C$_{14}$H$_{12}$O$_8$S$_4$ in #2, +1% axial strain in the [001] direction by TASK -> theoretical band gap E$_g$ 1.08 eV
Ag3 Au3 In5 Pd1 in #156 by hybrid DFT (HSE06) -> theoretical band gap E$_g$ 0.00 eV
Br2 H2 Hf2 Se1 Te1 in #6 by HSE06+D3 -> theoretical band gap E$_g$ 2.27 eV
C2 Cd1 N2 S2 in #15, cell parameters taken from CaC$_2$N$_2$S$_2$ by B3LYP -> theoretical band gap E$_g$ 2.78 eV
As3 Mn4 Ru8 Sb1 in #221 by BEEF-vdW -> theoretical band gap E$_g$ 0.00 eV
Ba2GaO3Br in P4/nmm, at 9 GPa by DFT (r2SCAN) -> theoretical band gap E$_g$ 2.75 eV
Ge1 Si1 Ta1 Zr1 in #47 by DFT-PBEsol -> theoretical band gap E$_g$ 0.00 eV
Sr3V2O8 in R-3m, +2% biaxial strain in the (10-10) plane by hybrid DFT (HSE06) -> theoretical band gap E$_g$ 5.29 eV [measured: unstrained Sr3V2O8 (R-3m): band gap = 3.75 eV (powder, UV-vis diffuse reflectance)]
Ta4 Te10 Zr1 in #160 by DFT (r2SCAN) -> theoretical band gap E$_g$ 0.00 eV
AgAlTe2 in Pmn21 by hybrid DFT (HSE06) -> theoretical band gap E$_g$ 0.63 eV [measured: AgAlTe2 (I-42d): band gap = 2.27 eV (300 K, room-temperature measurement quoted from Tell et al.)]
O5 Os4 in #63 by DFT-PBEsol -> theoretical band gap E$_g$ 0.00 eV
CaYSeS in P4mm by r²SCAN+SOC -> theoretical band gap E$_g$ 0.00 eV